DFT results

| formula | symmetry | case | method | result | observed |
|---|---|---|---|---|---|
| Zn2Al2O5 | P63/mmc | - | HSE06@PBE | calculated bandgap 4.0 eV | - |
| Mg3ZnO4 | P-3m1 | P-3m1 order with 50% unlike pairs | PBE | crystallographic density D$_x$ 3.664 g cm⁻³; avg. NN distance r$_{NN}$ 2.030 Å; cell parameter a 3.515 Å; lattice parameter c 17.13 Å | - |
| stishovite (SiO2) | P42/mnm | - | GW (G₀W₀@LDA) | calculated bandgap 8.1 eV | optical gap 8.75 eV (single crystal, 290 K, optical absorption threshold) |
| B3AlN2Sb2 | P3m1 | - | PBEsol | DOS near E$_F$ (about ±0.2 eV) 0.204 states/eV per atom | - |
| V4TlO10 | C2/m | - | PBE+U | maximum atom-resolved spin moment 0.510 μ_B | - |
| trigonal S5 Se3 Zr4 | P3m1 | - | r2SCAN | hole conductivity effective mass (directional harmonic mean) 0.279 m₀ | - |
| monoclinic Ga3 In1 O6 | Cm | at 12 gigapascals | PBE+D3(BJ) | calculated smallest direct gap 2.168 eV | In0.5Ga1.5O3 (alloy, monoclinic beta-Ga2O3 type (dominant), C2/m): band gap 4.55 eV (film) |
| orthorhombic Ge1 O8 Si2 Sn1 | Imm2 | -1% biaxial strain parallel to (010) | r2SCAN | hole conductivity effective mass (directional harmonic mean) 1.360 m₀ | - |